TiAuAgCs2S4 (space group C222)
functional: r2SCAN
directional harmonic mean hole mass ⟨1/mh*⟩⁻¹: 0.762 m0
Γ-point frequency of the computational cell's topmost phonon branch: 403.7 1/cm
mixing energy relative to Cs2Ag2TiS4 and Cs2Au2TiS4 in the C222 structure: 1.039 meV/atom

VMn2Ga (space group I4/mmm)
functional: r2SCAN
remark: doubtful
DOS within ~0.4 eV of EF: 0.470 states/eV per atom
spin polarisation near the Fermi level: 3.62 %
largest on-site spin moment: 3.442 μ_B
observed: VMn2Ga (Fm-3m): ordered moment = 1.28 μB (for Mn, with roughly 8% anti-site disorder, at 6 K, by neutron diffraction)

SnC (space group P3m1), (0001) plane strained biaxially by +2.4%, remaining dimensions unchanged
functional: r2SCAN
remark: doubtful
static dielectric constant: 14

OsBa2O6 (space group P-3m1)
functional: LDA
calculated min. direct gap: 1.196 eV

CoLaP (space group I41md), in the unit cell of LaRhP
functional: r2SCAN+rVV10
net spin moment: 0.3 μB/atom

fcc Ir (space group Fm-3m), -1.5% uniaxial strain along [111]
functional: r2SCAN
ρ(300 K): 5 μΩ·cm
observed: unstrained Ir (fcc, Fm-3m): resistivity = 5.3 μΩ cm (273 K)

chalcostibite CuSbS2, (001) in-plane biaxial strain of -0.5%
functional: r2SCAN0
calculated min. direct gap: 2.499 eV
observed: unstrained CuSbS2 (Pnma): smallest direct gap = 1.45 eV (powder, diffuse reflectance)

AlFe2Si2 (space group P-3m1)
functional: PBEsol
remark: without LO-TO splitting
highest Γ-point phonon frequency: 446 1/cm

Al2InPAs2 (space group Cm)
functional: PBEsol
remark: doubtful
directional harmonic mean hole mass ⟨1/mh*⟩⁻¹: 0.220 m0

α-GeSe, (001) in-plane biaxial strain of -1.5%
functional: HSE06
calculated min. direct gap: 1.424 eV
observed: unstrained GeSe (Pnma): smallest direct gap = 1.15 eV (single crystal, room-temperature absorption)

PdYGe2 (space group R-3m)
functional: vdW-DF3-opt1
DOS within ~0.2 eV of EF: 0.368 states/eV per atom
mean magnitude of the group velocity on the Fermi surface: 5.602 10⁵ m/s

6R-PbI2
functional: r2SCAN+rVV10
formation enthalpy: -1.0 eV/atom
observed: PbI2 (P-3m1): formation enthalpy = -175.48 kJ/mol (298 K)

IrPtGe2 (space group Pmc21)
functional: PBEsol
ρ(300 K): 21 μΩ·cm

MgSc2Se4 (space group R3m)
functional: r2SCAN+D3(BJ)-ATM
calculated band gap Eg: 0.8 eV
observed: MgSc2Se4 (Fd-3m): band gap = 2.3 eV (powder, optical absorption)

Ni2RuIrSi2 (space group P4mm)
functional: PBEsol
DOS within ~0.4 eV of EF: 0.986 states/eV per atom
spin polarisation near the Fermi level: -2.20 %
Γ-point frequency of the computational cell's topmost phonon branch: 435.2 1/cm
largest on-site spin moment: 0.180 μ_B

ordered KLiS0.5Se0.5 (space group P4mm)
functional: PBEsol
elastic constant C33: 43.28 GPa
elastic constant C44: 15.01 GPa
Poisson's ratio νH in the Hill approximation: 0.243
aggregate compressional wave velocity VP: 4.561 km/s
vt (polycrystal): 2.656 km/s
θD from elastic constants: 311.0 K

LuNbSe4 (space group P2/c)
functional: PET-MAD-S 1.6 (machine-learned potential)
volume per atom: 24 Å3/atom

C2INO (space group P-1), under 4 GPa
functional: HSE06+D3
maximum first-shell bond length around carbon: 1.198 Å
volume strain εV: -26.54 %

AgCd (space group I41/amd)
functional: HSE06
DOS within ~0.2 eV of EF: 0.247 states/eV per atom

Lu3YSb2S2 (space group Cm)
functional: PBEsol
B0: 82 GPa

AuKRbAs (space group Ama2), under 6 GPa
functional: r2SCAN
remark: without LO-TO splitting
highest Γ-point phonon frequency: 240 1/cm

NaKRbP (space group P63mc)
functional: HSE06
minimum optical phonon frequency ω_min at the Γ point (imaginary modes negative): 52.51 1/cm

La2S2Se (space group Immm)
functional: r2SCAN
minimum optical phonon frequency ω_min at the Γ point (imaginary modes negative): 55.85 1/cm
Tr(κL)/3 at room temperature: 5.448 W/mK
mean phonon thermal conductivity κph at room temperature, excluding phonon-isotope scattering: 5.494 W/mK

FeMn3Co4 (space group Im-3m)
functional: SevenNet-l3i5 (machine-learned potential)
formation enthalpy: 0.0 eV/atom

TlLi3 (space group Fm-3m), under 3 GPa
functional: HSE06
remark: without LO-TO splitting
highest Γ-point phonon frequency: 384 1/cm

ordered PbS0.8Se0.2 (space group R3m)
functional: TPSS
calculated band gap Eg: 1.4 eV

TiVBr6 (space group P-31m)
functional: r2SCAN+D3(BJ)
formation enthalpy: -1.5 eV/atom

ordered Ge0.25Si0.75C (space group P-4m2)
functional: mBEEF
volume per atom: 11 Å3/atom

AgNi5 (space group P4/mmm), in the unit cell of Pd5Ag
functional: HSE06
remark: doubtful: a control may not isolate what it is meant to, or may not be quite as described; without LO-TO splitting
highest Γ-point phonon frequency: 227 1/cm

Ni2Co2ScMg (space group Imm2)
functional: r2SCAN
theoretical density: 6.306 g/cm3
average nearest-neighbour interatomic distance: 2.522 Å
lattice constant a: 4.741 Å
length of lattice vector b: 4.913 Å
cell parameter along the c axis: 6.885 Å
average bond length from Ni to its 6 closest atoms: 2.435 Å

TlHBr (space group Immm)
functional: PBEsol
formation enthalpy: -0.6 eV/atom

InGaAl2N4 (space group R3m), -2.4% biaxial strain in the (0001) plane
functional: PBEsol on HSE06 bands with spin–orbit coupling
electron mobility averaged over all directions at room temperature: 627.2 cm2/V·s
electron mobility at room temperature averaged over directions in the strained plane: 542.5 cm2/V·s
μn (300 K, normal to strain plane): 796.7 cm2/V·s
directionally averaged hole mobility at room temperature: 22.27 cm2/V·s
average hole mobility in the strained plane at room temperature: 33.39 cm2/V·s
component of the hole mobility tensor normal to the strained plane at room temperature: 0.027 cm2/V·s